| Crystal | Symmetry | Case | experiment | Method | Remark | Result |
|---|---|---|---|---|---|---|
| MgS | P63mc | Sb substituting for S (site 3 of 4), 3.12% Sb | - | DFT-HSE06 | - | theoretical widest band gap in the vicinity of the Fermi level 1.863 eV; theoretical HOMO-LUMO energy gap ΔEHL 0.000 eV |
| In2AlGaO6 | R3 | neutral In-on-Al antisite, 40-atom cell | - | HSE06@PBE | - | theoretical widest band gap in the vicinity of the Fermi level 3.342 eV; theoretical HOMO-LUMO energy gap ΔEHL 3.342 eV |
| Sn3S5Se | Cm | As substituting for S (site 5 of 5), 6.67% As | - | DFT (LDA) | - | theoretical widest band gap in the vicinity of the Fermi level 0.415 eV; theoretical HOMO-LUMO energy gap ΔEHL 0.000 eV |
| ordered W₀.₅Mo₀.₅Te₂ | No. 187 | neutral Te-site vacancy (VTe) (next to 3 W), 24-atom host supercell | - | rev-vdW-DF2 | - | theoretical widest band gap in the vicinity of the Fermi level 0.254 eV; theoretical HOMO-LUMO energy gap ΔEHL 0.254 eV |
| ordered GaSe₀.₇₅S₀.₂₅ | No. 156 | - | - | r2SCAN+rVV10 | - | theoretical widest band gap in the vicinity of the Fermi level 1.375 eV; theoretical HOMO-LUMO energy gap ΔEHL 1.375 eV |
| ZrSnS₄ | No. 164 | vanadium atom occupying a Zr lattice site, 1 in every 4 substituted | - | DFT-HSE06 | - | theoretical widest band gap in the vicinity of the Fermi level 0.789 eV; theoretical HOMO-LUMO energy gap ΔEHL 0.000 eV; net spin magnetisation per cell 1 μ_B; largest local magnetic moment (spin contribution) 1.409 μ_B |
| InAlS₃ | No. 161 | Sn atom occupying an In lattice site (SnIn), 1 in every 6 substituted | - | DFT-PBE | - | theoretical widest band gap in the vicinity of the Fermi level 0.980 eV; theoretical HOMO-LUMO energy gap ΔEHL 0.000 eV |
| RbBr | No. 123 | Se atom occupying a Br lattice site (SeBr), doped with 12.5% selenium and biaxially strained by +1% in the (001) plane | undoped RbBr (Fm-3m): band gap 7.7 eV (single crystal) | WC | - | theoretical widest band gap in the vicinity of the Fermi level 3.292 eV; theoretical HOMO-LUMO energy gap ΔEHL 0.000 eV |
| In₂Ga₃Al₂As₇ | No. 1 | - | - | PBE+D3(BJ) | - | theoretical widest band gap in the vicinity of the Fermi level 0.485 eV; theoretical HOMO-LUMO energy gap ΔEHL 0.485 eV |
| Pt₃SSe₅ | - | Sb atom occupying a S lattice site (SbS) in a sheet, 1 in every 4 substituted | - | HSEsol | - | theoretical widest band gap in the vicinity of the Fermi level 1.456 eV; net spin magnetisation per cell 1 μ_B; largest local magnetic moment (spin contribution) 0.085 μ_B |
| Sc₅InN₆ | No. 10 | neutral Sc-site vacancy (VSc) (site 2 of 3), 24-atom host supercell | - | r2SCAN+D3(BJ)-ATM | doubtful: the moment doesn't fit the electron count, so bands are partly filled on this k-mesh | theoretical widest band gap in the vicinity of the Fermi level 1.254 eV; theoretical HOMO-LUMO energy gap ΔEHL 0.000 eV |
| Al₄SnO₈ | No. 12 | - | - | PBE0 | - | theoretical widest band gap in the vicinity of the Fermi level 6.136 eV; theoretical HOMO-LUMO energy gap ΔEHL 6.136 eV |
| ordered W₀.₅Mo₀.₅S₁.₇₅Se₀.₂₅ | No. 8 | Sb atom occupying a S lattice site (SbS) (site 4 of 7), 1 in every 14 substituted | - | HSE03 | - | theoretical widest band gap in the vicinity of the Fermi level 0.833 eV; theoretical HOMO-LUMO energy gap ΔEHL 0.000 eV |
| Sn₃N₄ | No. 159 | - | Sn3N4 (Fd-3m): band gap 1.6 eV (powder, soft X-ray absorption and emission spectroscopy) | DFT-PBEsol | - | theoretical widest band gap in the vicinity of the Fermi level 0.291 eV; theoretical HOMO-LUMO energy gap ΔEHL 0.291 eV |
| ordered Si₀.₅Ge₀.₃₇₅Sn₀.₁₂₅ | No. 1 | neutral Sn on the Si site (SnSi) (next to 2 Ge and 2 Si), 32-atom host supercell | - | HSE06@PBE | - | theoretical widest band gap in the vicinity of the Fermi level 0.787 eV; theoretical HOMO-LUMO energy gap ΔEHL 0.787 eV |
| AlVSe₄ | No. 82 | - | - | DFT-PBE | - | theoretical widest band gap in the vicinity of the Fermi level 0.273 eV; theoretical HOMO-LUMO energy gap ΔEHL 0.273 eV |
| Al₅GaN₆ | No. 156 | C atom occupying a N lattice site (CN) (site 6 of 6), 1 in every 24 substituted | - | HSE03 | - | theoretical widest band gap in the vicinity of the Fermi level 3.581 eV; theoretical HOMO-LUMO energy gap ΔEHL 0.000 eV; largest local magnetic moment (spin contribution) 0.349 μ_B |
| SiO2 | Ima2 | neutral Si vacancy, 36-atom cell | undoped SiO2 (quartz, P3121): band gap 9.0 eV (approximate) | HSE06@PBE | - | theoretical widest band gap in the vicinity of the Fermi level 3.511 eV; theoretical HOMO-LUMO energy gap ΔEHL 0.982 eV; net spin magnetisation per cell 4 μ_B; largest local magnetic moment (spin contribution) 0.559 μ_B |
| α-Si₃N₄ | - | Ce atom occupying a Si lattice site (CeSi) (site 1 of 2), 1 in every 12 substituted | undoped Si3N4 (P31c): optical gap 5.6 eV (powder, diffuse reflectance edge) | PBE0 | - | theoretical widest band gap in the vicinity of the Fermi level 4.262 eV; theoretical HOMO-LUMO energy gap ΔEHL 4.262 eV |
| ordered Mg₀.₂₅Zn₀.₇₅O | No. 38 | - | Mg0.25Zn0.75O (alloy, P63mc): band gap 3.83 eV (film, optical absorption) | PBE+D4 | - | theoretical widest band gap in the vicinity of the Fermi level 1.355 eV; theoretical HOMO-LUMO energy gap ΔEHL 1.355 eV |
| ordered PbZr₀.₅Ti₀.₅O₃ | No. 99 | neutral Zr self-interstitial (Zrᵢ), 30-atom host supercell | - | LAK | - | theoretical widest band gap in the vicinity of the Fermi level 1.728 eV; theoretical HOMO-LUMO energy gap ΔEHL 0.153 eV |
| Mg₂AlNbO₆ | No. 146 | Au atom occupying a Mg lattice site (AuMg) (site 1 of 2), 12.5% Au-doped | - | DFT-PBE | - | theoretical widest band gap in the vicinity of the Fermi level 2.156 eV; theoretical HOMO-LUMO energy gap ΔEHL 0.000 eV |
| LaYNb2O8 | C2 | H substituting for O (site 4 of 4), 1 in 16 | - | vdW-DF2 | - | theoretical widest band gap in the vicinity of the Fermi level 3.056 eV; theoretical HOMO-LUMO energy gap ΔEHL 0.352 eV |
| Zr₃Ge₃N₈ | No. 146 | O atom occupying a N lattice site (ON) (next to 3 Ge), 1 in every 16 substituted | - | LAK | - | theoretical widest band gap in the vicinity of the Fermi level 1.193 eV; theoretical HOMO-LUMO energy gap ΔEHL 0.000 eV |
| Zn₆SSe₄Te | No. 156 | - | - | PBE0@PBE | - | theoretical widest band gap in the vicinity of the Fermi level 2.013 eV; theoretical HOMO-LUMO energy gap ΔEHL 2.013 eV |
| Pb₂SnTiO₆ | No. 99 | - | - | revTPSS | - | theoretical widest band gap in the vicinity of the Fermi level 1.749 eV; theoretical HOMO-LUMO energy gap ΔEHL 1.749 eV |
| Mg3Sb2 | P-3m1 | under -1.5% of biaxial strain in the (0001) plane | unstrained Mg3Sb2 (P-3m1): band gap 0.8 eV | PBE0 | - | theoretical widest band gap in the vicinity of the Fermi level 1.385 eV; theoretical HOMO-LUMO energy gap ΔEHL 1.385 eV |
| ScAl₃O₆ | No. 164 | neutral Al on the Sc site (AlSc), 40-atom host supercell | - | B3LYP | - | theoretical widest band gap in the vicinity of the Fermi level 5.723 eV; theoretical HOMO-LUMO energy gap ΔEHL 5.723 eV |
| Pb₂SnS₂Se | No. 156 | neutral Pb-site vacancy (VPb) (next to 3 S and 3 Se), 24-atom host supercell | - | HSE06@PBE | - | theoretical widest band gap in the vicinity of the Fermi level 0.756 eV; theoretical HOMO-LUMO energy gap ΔEHL 0.756 eV |
| InGaO3 | R-3 | neutral In vacancy, 40-atom cell | undoped InGaO3 (β-Ga2O3 type, C2/m): band gap 3.3 eV (approximate) | revPBE | - | theoretical widest band gap in the vicinity of the Fermi level 1.484 eV; theoretical HOMO-LUMO energy gap ΔEHL 0.000 eV |
| CuGaW2O8 | P2 | N substituting for O (site 3 of 4), 12.5% N | - | PBE0 | - | theoretical widest band gap in the vicinity of the Fermi level 3.800 eV; theoretical HOMO-LUMO energy gap ΔEHL 3.800 eV; net spin magnetisation per cell 1 μ_B; largest local magnetic moment (spin contribution) 0.744 μ_B |
| Na₉Sb₂P | No. 12 | Te atom occupying a Sb lattice site (TeSb), 1 in every 4 substituted | - | DFT-PBE | - | theoretical widest band gap in the vicinity of the Fermi level 0.351 eV; theoretical HOMO-LUMO energy gap ΔEHL 0.000 eV |